BaSiN2 (Cmce)
functional: HSE
theoretical least direct gap: 4.28 eV
theoretical band gap with spin-orbit coupling: 4.12 eV
observed: optical gap 4.1 eV (roughly, at an unstated temperature)

Li3YBr4Cl2 (C2)
functional: r²SCAN+rVV10
theoretical least direct gap: 4.58 eV

Rb3LaPm2O6 (C2/m)
functional: HSE
remark: 4f levels left out
theoretical least direct gap: 4.91 eV

leonardsenite (MgAlF5·2H2O)
functional: HSE
theoretical least direct gap: 8.35 eV
theoretical band gap with spin-orbit coupling: 8.23 eV

Ba3CrN4 (Pnma)
functional: HSE
theoretical least direct gap: 2.65 eV
theoretical band gap with spin-orbit coupling: 2.65 eV

SmSnF7 (P21/c)
functional: HSE
remark: 4f levels left out
theoretical least direct gap: 7.66 eV
theoretical band gap with spin-orbit coupling: 7.66 eV
theoretical least direct gap with spin-orbit coupling: 7.66 eV

CaLa2ThN4 (I4/mmm)
functional: HSE
theoretical least direct gap: 1.16 eV
theoretical band gap with spin-orbit coupling: 0.79 eV
theoretical least direct gap with spin-orbit coupling: 0.87 eV

C7H5N3O2 (P-1)
functional: HSE
theoretical least direct gap: 3.45 eV
theoretical band gap with spin-orbit coupling: 3.45 eV

C5H9N5S (P21/c)
functional: HSE
theoretical least direct gap: 4.46 eV
theoretical band gap with spin-orbit coupling: 4.46 eV

RbKPuO4 (Cmcm)
functional: HSE
theoretical least direct gap: 2.81 eV

K2BaYF8 (I-4m2)
functional: HSE
theoretical least direct gap: 0.32 eV

(NH4)2TiF6 (P-3m1)
functional: HSE
theoretical least direct gap: 7.19 eV
theoretical band gap with spin-orbit coupling: 7.18 eV

C2H12F6N2Si (C2/c)
functional: HSE
theoretical least direct gap: 9.22 eV
theoretical band gap with spin-orbit coupling: 9.14 eV

PbZrGeO5 (C2/c)
functional: r²SCAN
theoretical least direct gap: 3.72 eV
theoretical band gap with spin-orbit coupling: 3.28 eV

TlBSe2S (Cc)
functional: HSE
theoretical least direct gap: 2.37 eV
theoretical band gap with spin-orbit coupling: 1.64 eV
theoretical least direct gap with spin-orbit coupling: 2.25 eV

CaGaSiH (P3m1)
functional: r²SCAN
theoretical least direct gap: 1.55 eV

TaNi3S4 (P-43m)
functional: HSE
theoretical least direct gap: 1.78 eV

Au3SnP7 (P21/m)
functional: GW (G₀W₀@HSE06)
theoretical least direct gap: 0.75 eV
quasiparticle weight at valence top: 0.78
quasiparticle weight at conduction bottom: 0.80
theoretical band gap with spin-orbit coupling: 0.48 eV
theoretical least direct gap with spin-orbit coupling: 0.77 eV

Pb4Pt2Sb2O13 (Imm2)
functional: HSE
theoretical least direct gap: 1.34 eV
theoretical band gap with spin-orbit coupling: 1.20 eV
theoretical least direct gap with spin-orbit coupling: 1.20 eV

Bi2CoMnO6 (C2/c)
functional: HSE
theoretical least direct gap: 2.30 eV
theoretical band gap with spin-orbit coupling: 1.95 eV

B4H10 (tetraborane) (P21/c)
functional: HSE
theoretical least direct gap: 7.40 eV
theoretical band gap with spin-orbit coupling: 7.26 eV

RbSb2(PO4)(SO4)2 (P-1)
functional: HSE
theoretical least direct gap: 5.65 eV
theoretical band gap with spin-orbit coupling: 5.52 eV
theoretical least direct gap with spin-orbit coupling: 5.58 eV

Sc11Sb3O24 (P1)
functional: HSE
theoretical least direct gap: 4.72 eV
theoretical band gap with spin-orbit coupling: 4.72 eV
theoretical least direct gap with spin-orbit coupling: 4.72 eV

Y2NpN4 (Pbam)
functional: HSE
theoretical least direct gap: 2.63 eV

Li2Cr2TiS6 (C2/m)
functional: HSE
theoretical least direct gap: 1.70 eV

CsLi2BrCl2 (Cmcm)
functional: HSE
theoretical least direct gap: 6.42 eV
theoretical band gap with spin-orbit coupling: 6.36 eV

K2NpBr4Cl2 (C2/m)
functional: HSE
theoretical least direct gap: 3.37 eV

SrTh2Se5 (P21/c)
functional: r²SCAN+rVV10
theoretical least direct gap: 1.73 eV
theoretical band gap with spin-orbit coupling: 1.59 eV

Ra2LuNpO6 (Fm-3m)
functional: HSE
theoretical least direct gap: 3.06 eV

CsLiBeCl4 (P21/m)
functional: HSE
theoretical least direct gap: 6.83 eV
theoretical band gap with spin-orbit coupling: 6.83 eV

BaO (barium oxide) (P63/mmc)
functional: HSE
theoretical least direct gap: 3.68 eV
theoretical band gap with spin-orbit coupling: 3.63 eV
observed: BaO (NaCl type, Fm-3m): smallest direct gap 3.98 eV (single crystal, 2 K, direct gap at X point); BaO (rocksalt, Fm-3m): band gap 4.0 eV

C14H10N2O4S (P-1)
functional: HSE
theoretical least direct gap: 3.04 eV
theoretical band gap with spin-orbit coupling: 3.04 eV